First-principles data

Formula	Space group	Case	Theory	Volume [Å³ per atom]	measured
Ba$_{2}$NbO$_{6}$V	P4/mmm	-1.5% strain applied along the [001] axis	MACE-MPA-0 (machine-learned potential)	13.9	-
ZrSnSe4	Imma	-1% biaxial strain in the (100) plane	PBE	27.4	-
AsIn$_{4}$N$_{3}$	Amm2	-	LDA	18.0	-
As8Te9	R-3m	-	PBE+D3(BJ)	26.1	-
HfZr	P-6m2	-	PET-OMat-S (machine-learned potential)	22.9	-
SiGe	P63/mmc	-	LDA	17.2	-
AlGa$_{2}$In$_{2}$N$_{5}$	R3m	+2% strain applied along the [11-20] axis	LDA	10.3	-
Al$_{4}$SSe$_{3}$	P3m1	-	PBE+D3(BJ)	23.7	-
S$_{3}$SnTeW	P3m1	-	PBE+D3(BJ)	21.0	-
InB3N4	Imm2	-	PBE+D3(BJ)	11.4	-
K2NiF4-type Ba$_{2}$O$_{4}$Sn	-	(001)-plane biaxial strain: -1.5%	PBEsol	16.1	unstrained Ba2O4Sn (I4/mmm): volume = 16.17 Å³/atom (diffraction)
hcp Ru	-	(10-10)-plane biaxial strain: -1.5%	GFN1-xTB (tight binding)	13.7	unstrained Ru (P63/mmc): volume = 13.57 Å³/atom (diffraction)
Hg2SeTe	R3m	-	PBE	34.2	-
CuIn$_{2}$Ni$_{3}$	P-6m2	(0001)-plane biaxial strain: +0.5%	PBEsol	15.5	-
In2SbF	P-6m2	at 1 GPa	rev-vdW-DF2	23.8	-
C$_{5}$Ta$_{8}$	R-3m	+3% strain applied along the [0001] axis	r2SCAN	13.3	-